First-principles data

K₂Ag(SeO₄)₂ (space group No. 12); r²SCAN; volume 14.5 Å³/atom
Fe4Co5Ga (space group R-3m); r²SCAN; volume 11.5 Å³/atom
molybdomenite (lead selenite); r2SCAN+rVV10; volume 15.5 Å³/atom; vs experiment: volume 16.00 Å³/atom (diffraction)
rock salt strontium selenide; GGA-PBE; volume 31.2 Å³/atom; vs experiment: volume 30.23 Å³/atom (diffraction)
SrCrHO₂ (space group No. 20); GGA-PBE; volume 11.8 Å³/atom
RbAgBr3 (space group P21/c); r²SCAN; volume 32.3 Å³/atom
LiMnAs (space group No. 129); r²SCAN; volume 16.0 Å³/atom; vs experiment: volume 18.72 Å³/atom (diffraction)
MgCdSiS₄ (space group No. 82); r²SCAN; volume 24.1 Å³/atom
Cs₅AuSn₄ (space group No. 115); r²SCAN; volume 54.1 Å³/atom
Os₂ZrSi (space group No. 225), ISPIN = 1; r²SCAN; volume 15.1 Å³/atom
CsOsO₃ (space group No. 187); r²SCAN; volume 18.4 Å³/atom
Cs2Ni3Sb4 (space group Cmcm); r²SCAN; volume 30.4 Å³/atom
TmPtSi (space group Pnma); GGA-PBE; volume 18.2 Å³/atom
Na3CaMnO5 (space group P1); r²SCAN; volume 12.0 Å³/atom
Ir₂FeAl (space group No. 225); r²SCAN; volume 13.5 Å³/atom
AcMnC (space group No. 129); r²SCAN; volume 19.9 Å³/atom
gallium arsenate (GaAsO₄) (space group No. 74), ISPIN = 1; r2SCAN+U; volume 10.4 Å³/atom; vs experiment: GaAsO4 (P3121): volume 13.61 Å³/atom (173 K, diffraction)
HfZr₂O₆ (space group No. 14); r²SCAN; volume 11.5 Å³/atom
anti-CdCl2-type Cs2O (space group R-3m); GGA-PBEsol; volume 33.8 Å³/atom; vs experiment: volume 33.10 Å³/atom (diffraction)
NdMnReO₆ (space group No. 149); r2SCAN+U; volume 13.4 Å³/atom
CaScMoO₄ (space group No. 74); HSE; volume 13.3 Å³/atom
strontium titanate (SrTiO₃) (space group No. 46); r²SCAN; volume 11.9 Å³/atom; vs experiment: SrTiO3 (Pm-3m): volume 11.85 Å³/atom (diffraction)
LuSBr (space group Pmmn); r²SCAN; volume 29.5 Å³/atom
SrPt₂Ge₂ (space group No. 129); r²SCAN; volume 19.7 Å³/atom
BaFeAlO₄ (space group No. 173); r2SCAN+U+rVV10; volume 15.5 Å³/atom
CuFeO(PO₄) (space group No. 15); r2SCAN+U; volume 10.8 Å³/atom; vs experiment: CuFeO(PO4) (Pnma): volume 10.77 Å³/atom (diffraction)
BaAuF (space group Pnma); r²SCAN; volume 23.9 Å³/atom
Na₄FeOF₄ (space group No. 2); r2SCAN+U; volume 11.9 Å³/atom
vacancy-ordered double perovskite cesium zirconium iodide; r²SCAN; volume 46.0 Å³/atom
CaLu₂HfO₆ (space group No. 2); r2SCANh; volume 12.8 Å³/atom
Pt2CoSi (space group Fmmm); r²SCAN; volume 13.4 Å³/atom
UAuSi (space group No. 62); GGA-PBE; volume 19.9 Å³/atom; vs experiment: UAuSi (P-6m2): volume 20.18 Å³/atom (diffraction)